1. SnSiO<sub>4</sub> (No. 216), fixed TiSiO<sub>4</sub> cell: PBE0 calculated electronic band gap 6.41 eV
2. AgFeGa4Se8 (C2), +4.5% shear strain between [010] and [100]: DFT (PBE) near-Fermi-level density of states (DOS, window half-width ≈ 0.4 eV) 0.360 states/eV per atom, spin polarization around the Fermi energy -5.34 %, maximum local spin moment 3.220 Bohr magnetons, strain-induced change in total energy 3.452 meV atom⁻¹, tangential stress 0.987 GPa
3. Pb4SSeTe2 (P2/m): DFT (PBE) calculated E<sub>g</sub> (direct) 0.615 eV
4. vacancy-ordered double perovskite cesium hexachlorostannate, at p = 2 GPa: DFT (PBEsol) volume 27.4 Å³ per atom [measured: Cs2SnCl6 (Fm-3m) at ambient pressure: volume = 30.77 Å³/atom (diffraction)]
5. HfNiGe<sub>2</sub>Si<sub>2</sub> (No. 5), at p = 5 GPa: DFT (PBEsol) volume 14.6 Å³ per atom
6. MnFe2Co2Ni7 (P-4m2): vdW-DF-cx magnetic moment per atom 1.32 μB per atom
7. CdHg<sub>2</sub>Zn<sub>2</sub>S<sub>5</sub> (No. 44), (010) in-plane biaxial strain of -0.75%: DFT (PBE) average electron effective mass 0.08 mₑ
8. ZrTiSi<sub>2</sub> (No. 47): revPBE calculated electronic band gap 0.00 eV
9. brownmillerite Sr<sub>2</sub>In<sub>2</sub>O<sub>5</sub> (No. 46), uniaxial [100] strain of +0.8%: DFT (PBEsol) average electron effective mass 0.29 mₑ
10. TlKMnF<sub>4</sub> (No. 107): CHGNet 0.3.0+D3(BJ) (machine-learned potential) volume 17.2 Å³ per atom
11. WVO4 (Cmmm), +1.2% uniaxial strain along [100]: MACE-MPA-0 (machine-learned potential) (remark: doubtful: it relaxed to a cell whose proportions differ from the given one's by over 8%) volume 11.6 Å³ per atom
12. SnSi3Ge4 (Cm), +1.5% biaxial strain in the (100) plane: DFT-LDA near-Fermi-level density of states (DOS, window half-width ≈ 0.2 eV) 0.035 states/eV per atom
13. FeB-type titanium monosilicide: PET-MAD-S 1.6 (machine-learned potential) volume 14.8 Å³ per atom
14. MnFeGe<sub>2</sub>O<sub>6</sub> (No. 15): PBE+U magnetic moment per atom 0.00 μB per atom
15. ZrMoMn<sub>2</sub>Ru<sub>4</sub> (No. 166): PET-OMat-S (machine-learned potential) B<sub>0</sub> 209 GPa
16. YBaCuFeO5 (P4mm): DFT (PBEsol) volume 12.5 Å³ per atom
17. Li<sub>2</sub>LuCl<sub>5</sub> (No. 87): WC (remark: doubtful) reciprocal of the direction-averaged inverse hole effective mass 1.270 mₑ
18. CaReH9 (P63/mmc): DFT (PBEsol) average electron effective mass 1.59 mₑ
19. In8AsPSb6 (Imm2), +1.5% uniaxial strain along [100]: r2SCAN meta-GGA strain-induced change in total energy 1.289 meV atom⁻¹, tension-positive uniaxial stress 0.856 GPa
20. CoPt<sub>2</sub>Ni (No. 65), (010) in-plane biaxial strain of +1%: PET-OMat-S (machine-learned potential) strain-induced change in total energy 2.268 meV atom⁻¹, average in-plane stress (tensile positive) 2.661 GPa
21. Ba2TiPbO6 (Amm2), +3% biaxial strain in the (001) plane: r2SCAN meta-GGA unit cell dimension a 8.404 Å, b-axis length 6.129 Å, unit cell dimension c 5.898 Å, crystal density 6.840 g/cc, mean nearest-neighbour (NN) spacing 2.139 Å, minimum distance from Ba to its nearest neighbors 2.796 Å
22. TaNb<sub>2</sub>AsP<sub>2</sub> (No. 8), uniaxial ε_[100] = +2%, ε<sub>⊥</sub> = 0: DFT (PBE) mean nearest-neighbour (NN) spacing 2.569 Å, minimum distance from Ta to its nearest neighbors 2.564 Å, d<sub>max</sub> from Ta to its first coordination shell 2.655 Å
23. TiCu (No. 187): DFT (PBEsol) formation energy per atom 0.10 eV per atom [measured: TiCu (P4/nmm): formation enthalpy = -19.2 kJ/mol (powder, high-temperature calorimetry)]
24. Li<sub>4</sub>Ag<sub>2</sub>Mn<sub>2</sub>O<sub>7</sub> (No. 5): PBE+U formation energy per atom -1.64 eV per atom
25. rock-salt HfN (Fm-3m), +1.2% biaxial strain in the (001) plane: TPSS near-Fermi-level density of states (DOS, window half-width ≈ 0.2 eV) 0.303 states/eV per atom, mean Fermi speed 10.83 10⁵ m/s
26. alpha-vanadium pentoxide: DFT (PBE) average electron effective mass 3.02 mₑ
27. BaCuIrAs2 (I-4m2): SevenNet-l3i5 (machine-learned potential) formation energy per atom -0.57 eV per atom
28. InAlSe<sub>3</sub> (No. 167), at p = 2 GPa: DFT-LDA calculated electronic band gap 0.00 eV
29. TiReTe4 (P-6m2), at 3 GPa: DFT (PBE) (remark: doubtful) Fermi-level density of states 0.727 states/eV per atom
30. GeSi<sub>2</sub>C<sub>2</sub> (No. 160): r2SCAN meta-GGA calculated electronic band gap 0.00 eV
31. Pb2CdWO6 (Imm2, No. 44): LDA+U (remark: doubtful) average electron effective mass 1.79 mₑ
32. BAl<sub>3</sub>N<sub>4</sub> (No. 6): DFT (PBE) crystal density 3.250 g/cc, mean nearest-neighbour (NN) spacing 1.741 Å, unit cell dimension a 4.808 Å, b-axis length 3.007 Å, unit cell dimension c 5.223 Å, conventional-cell β 90.38 degrees